Simulation summary

When Mg3Cu2In2 (space group #166) is calculated with MACE-MPA-0 (machine-learned potential), the C44 is 20.58 GPa, the Voigt-Reuss-Hill Poisson ratio ν_VRH is 0.359, the isotropic aggregate V_P is 3.714 km s⁻¹, the transverse sound velocity v_t of the polycrystalline aggregate is 1.743 km s⁻¹ and the Debye temperature from elastic wave velocities is 216.5 K.
We ran r²SCAN+D4 on Ne (space group #225) (remark: doubtful) and found that its direction-averaged hole mass m_h (harmonic mean) is 5.467 m₀.
When Hf2Rh6C (space group #225) is calculated with r2SCAN, the heat of formation is -0.79 eV/atom.
We ran MS0 on La4Ag2PbGa (space group R-3m) (+3.6% uniaxial strain along [11-20]) and found that its density of states N(E) averaged over approximately E_F ± 0.2 eV is 0.960 states/eV per atom.
We ran r²SCAN+D3(BJ) on SnH4 (space group I-43m) (remark: doubtful: two programs disagree under rev-vdW-DF2) and found that its mean atomic volume is 16.1 Å3/atom.
When Ag3NO4 (space group #215) is calculated with optPBE-vdW, the incompressibility is 82 GPa.
When HfTiNi4Si4 (space group #65) is calculated with MACE-MPA-0 (machine-learned potential), the mean atomic volume is 13.4 Å3/atom.
When Fe2N (space group #162) is calculated with PBEsol, the density of states N(E) averaged over approximately E_F ± 0.2 eV is 1.052 states/eV per atom, the electron spin polarization in an energy window around E_F is -51.32 % and the max. atomic spin moment m_s is 1.367 μ_B. As measured, Fe2N (Pbcn) has an ordered moment of 0.06 μB (for Fe, average moment per Fe).
When Al3VC2P2 (space group #164) is calculated with PET-MAD-S 1.6 (machine-learned potential), the lowest ω_opt(Γ) (< 0 if imaginary) is 38.63 cm^-1.
We ran OFR2 on MgIn2Se2Te2 (space group C2) (-1.2% biaxial strain in the (001) plane) and found that its direction-averaged hole mass m_h (harmonic mean) is 0.304 m₀.
When V2CO (space group P63/mmc) (+3.6% shear strain between [0001] and [1-100]) is calculated with MACE-MPA-0 (machine-learned potential), the strain-induced change in total energy is 0.135 meV per atom and the tangential stress is 0.166 GPa.
When LiLuCl4 (space group #88) ((100) biaxial strain, ε = +1.2%) is calculated with r2SCAN, the mean atomic volume is 22.0 Å3/atom.
We ran r2SCAN on CuGeSiP3 (space group #8) and found that its heat of formation is -0.15 eV/atom.
We ran LDA on MgSnO3 (space group P4mm) (remark: doubtful: it includes the strain energy of another functional's geometry) and found that its heat of formation is -2.05 eV/atom.
We ran r2SCAN on Cr2Nb2C3 (space group #12) and found that its mean atomic volume is 11.0 Å3/atom.
When Na4Si3Ge (space group #25) (cell parameters taken from Na4Ga3Ge) is calculated with PBEsol, the density of states N(E) averaged over approximately E_F ± 0.2 eV is 0.412 states/eV per atom.